First-principles data

Li2CuIBr2 in Cmc21 by r2SCAN+rVV10 => formation energy per atom -1.15 eV atom⁻¹
Cs2Li2NpSe4 in C2/m by r2SCAN+rVV10 => formation energy per atom -1.59 eV atom⁻¹
monoclinic bismuth(III) sulfide (Bi2S3) in No. 12 by r2SCAN+rVV10 => formation energy per atom -0.39 eV atom⁻¹ [experiment: Bi2S3 (Pnma): formation enthalpy = -143.1 kJ/mol, or -0.2966 eV/atom (298 K, tabulated standard enthalpy of formation)]
K2TiSi6O15 in P21 by DFT-r2SCAN => formation energy per atom -2.99 eV atom⁻¹
rhombohedral Cs2UTe3O12 in No. 166 by DFT-r2SCAN => formation energy per atom -1.79 eV atom⁻¹
La3AsNS in P21/m by r2SCAN+rVV10 => formation energy per atom -1.87 eV atom⁻¹
tetragonal Ti4PdAl5 in No. 123 by DFT-r2SCAN => formation energy per atom -0.54 eV atom⁻¹
tetragonal Ag2InSnTe4 in No. 121 by r2SCAN+rVV10 => formation energy per atom -0.18 eV atom⁻¹
ScMgZrIn in Pmmm by DFT-r2SCAN => formation energy per atom -0.30 eV atom⁻¹
tetragonal TaPt9Ga2 in No. 123 by DFT-r2SCAN => formation energy per atom -0.60 eV atom⁻¹
tetragonal SrZn2SnGe in No. 107 by DFT-r2SCAN => formation energy per atom -0.38 eV atom⁻¹
rhombohedral Pu2Rh3Ga in No. 166 by DFT-r2SCAN => formation energy per atom -0.80 eV atom⁻¹
monoclinic Cu6ZnGa2 in No. 12 by DFT-r2SCAN => formation energy per atom -0.09 eV atom⁻¹
rhombohedral SrMg2Ni9 in No. 166 by DFT-r2SCAN => formation energy per atom -0.06 eV atom⁻¹
K4W2O6S2·3H2O in C2/c by DFT-r2SCAN => formation energy per atom -1.68 eV atom⁻¹
tetragonal Sr2Zn5Ga3 in No. 115 by DFT-r2SCAN => formation energy per atom -0.35 eV atom⁻¹
cubic Sr2PdHfO6 in No. 225 by DFT-r2SCAN => formation energy per atom -2.63 eV atom⁻¹
trigonal Co3Si2 in No. 164 by DFT-r2SCAN => formation energy per atom -0.28 eV atom⁻¹
GdCu4Tl in F-43m by DFT-r2SCAN => formation energy per atom -0.17 eV atom⁻¹
triclinic C16H12BrClO2S in No. 2 by r2SCAN+rVV10 => formation energy per atom -0.09 eV atom⁻¹
rhombohedral platinum trifluoride (PtF3) in No. 148 by DFT-r2SCAN => formation energy per atom -1.32 eV atom⁻¹
trigonal CeMgNi2As2 in No. 164 by DFT-r2SCAN => formation energy per atom -0.84 eV atom⁻¹
tetragonal Sr2CaPd2 in No. 127 by DFT-r2SCAN => formation energy per atom -0.53 eV atom⁻¹
KPaN2 in R-3m by DFT-r2SCAN => formation energy per atom -1.41 eV atom⁻¹
monoclinic C16H17NO2S in No. 4 by r2SCAN+rVV10 => formation energy per atom -0.10 eV atom⁻¹
CsCl-type TbCd by DFT-r2SCAN => formation energy per atom -0.39 eV atom⁻¹
orthorhombic KNbV2O8 in No. 62 by DFT-r2SCAN => formation energy per atom -2.65 eV atom⁻¹
trigonal magnesium bismuthide by r2SCAN+rVV10 => formation energy per atom -0.31 eV atom⁻¹ [experiment: formation enthalpy = -36.5 kcal/mol, or -0.317 eV/atom]
trigonal DyTmCu2O4 in No. 164 by DFT-r2SCAN => formation energy per atom -2.64 eV atom⁻¹
orthorhombic RbGeON in No. 29 by DFT-r2SCAN => formation energy per atom -1.12 eV atom⁻¹
BaAlIO6 in P312 by DFT-r2SCAN => formation energy per atom -1.95 eV atom⁻¹
MgZrSb in P4/nmm by DFT-r2SCAN => formation energy per atom -0.64 eV atom⁻¹